Simulation summary

Formula; Symmetry; System; lab value; Functional; Remark; Result
MnCrFeO4; No. 74; -; -; r2SCAN; -; largest spin moment on one atom 4.360 μB
Se; No. 152; (0001) biaxial strain, ε = -2.25%; -; PBE+D3(BJ); -; strain normal to the (0001) plane 1.290 %
NbMn2; P63/mmc; -; -; PBEsol; -; "density of states within about 0.4 eV of the Fermi level 1.464 states/eV per atom; largest spin moment on one atom 0.002 μB"
Hf2Ti3VN6; Cm; -; -; PBEsol; -; volume 10.0 Å³ per atom
Co2Cu; I4/mcm; -; -; SCAN; doubtful: it includes the strain energy of another functional's geometry; formation energy 0.39 eV per atom
HfSSe; -; two-dimensional (2D) nanosheet; -; PBE; -; mean in-plane Young's modulus of the sheet 71.74 N/m
HfMoN2; No. 187; +2% (0001) biaxial strain, out-of-plane dimension fixed; -; PBE; -; "density of states within about 0.2 eV of the Fermi level 0.671 states/eV per atom; energy relative to the unstrained cell 16.62 meV/atom; mean in-plane stress, positive in tension 11.94 GPa"
BaGeO3; No. 38; -; -; PBEsol; -; formation energy -2.19 eV per atom
t-ZrO2; -; -; ZrO2 (tetragonal, P42/nmc): smallest direct gap 5.87 eV (film, nanostructure, 5 nm layers in Al2O3 nanolaminate, Al2O3 absorption subtracted, optical transmission and reflection); GW (G0W0 from PBE); -; calculated smallest direct gap 5.679 eV
ScAlN2; P4/mmm; -; -; LDA; -; volume 9.7 Å³ per atom
ZrVSi2; No. 11; -; -; PET-MAD-S 1.6 (machine-learned potential); -; bulk modulus 151 GPa
ZrMoPI; No. 25; -; -; PBE+D3(BJ); -; formation energy -0.50 eV per atom
SrMgF4; No. 36; -; SrMgF4 (Cmcm): density 3.9 g/cm³ (X-ray density, X-ray powder diffraction); PBE; -; "lattice constant a 3.975 Å; lattice constant b 14.79 Å; lattice constant c 5.696 Å; density 3.727 g/cm³; mean distance to the nearest neighbour 2.076 Å"
CuCl2; No. 225; -; -; LDA; -; "density of states within about 0.2 eV of the Fermi level 1.321 states/eV per atom; mean Fermi velocity 2.130 10⁵ m/s"
NiGe; No. 221; -; -; PBEsol; -; bulk modulus 156 GPa
In6PAs3Sb2; No. 25; -; -; PET-MAD-S 1.6+D3(BJ) (machine-learned potential); -; volume 29.5 Å³ per atom
H2YGaO4; No. 6; -; -; GW (G0W0 from PBE); -; calculated band gap 4.96 eV
K3NaPb8; No. 156; -; -; PBEsol; -; density of states within about 0.4 eV of the Fermi level 0.427 states/eV per atom
TlI; No. 225; -; TlI (Cmcm): electronic permittivity 7.7 (square of refractive index, labelled sodium D line); PBE; -; mean electronic relative permittivity 5.512
GaS; No. 194; wurtzite starting geometry; -; optB88-vdW; -; "density of states within about 0.2 eV of the Fermi level 0.384 states/eV per atom; mean Fermi velocity 6.491 10⁵ m/s; energy relative to the P-6m2 structure 285.1 meV/atom"
C14 Laves phase TaFe2; -; -; a = 4.827, c = 7.838 Å (C14, 298 K); PBE; -; "density 12.40 g/cm³; mean distance to the nearest neighbour 2.526 Å; lattice constant a 4.799 Å; lattice constant c 7.856 Å; mean distance from the Ta site to its 16 nearest neighbours 2.846 Å"
HfZr3O8; No. 121; -; -; PBE; -; electron effective mass 0.84 electron masses
Ag; No. 225; -; volume 17.06 Å³/atom (diffraction); GFN1-xTB (tight binding); -; volume 18.9 Å³ per atom
BiSbV2O8; Imm2; -; -; PBE+U; -; magnetic moment 0.00 μB per atom
Fe2Co2PdNi3; No. 25; (001) biaxial strain, ε = +3%; -; r²SCAN+rVV10; -; "density of states within about 0.2 eV of the Fermi level 0.575 states/eV per atom; spin polarisation near the Fermi level -57.05 %; largest spin moment on one atom 3.212 μB"
Li6TiV2F18; C2; -; -; PBE+U; -; volume 11.4 Å³ per atom
Ba2RuPbO6; No. 123; +3.6% axial strain along [100] at fixed cross-section; -; PBEsol; -; "density of states within about 0.2 eV of the Fermi level 0.166 states/eV per atom; spin polarisation near the Fermi level -10.03 %; largest spin moment on one atom 1.916 μB; uniaxial stress, positive in tension 7.453 GPa"
CsBa2AsCl2; No. 187; -; -; MACE-MPA-0 (machine-learned potential); -; elastic constant C44 10.56 GPa
Al4Te2SeS; No. 156; pressurized to 0.5 GPa; -; HSE06@PBE; -; calculated smallest direct gap 1.899 eV
CoPtSi2; No. 25; -; -; PET-OMat-S (machine-learned potential); -; lowest optical phonon at the zone centre (negative if imaginary) 126.9 cm⁻¹
AuAlS2; No. 194; -; -; PBE; -; electron effective mass 0.30 electron masses
Al2PSb; No. 160; under uniaxial strain of -2% in the [0001] direction; -; HSE06@PBE; -; calculated smallest direct gap 1.016 eV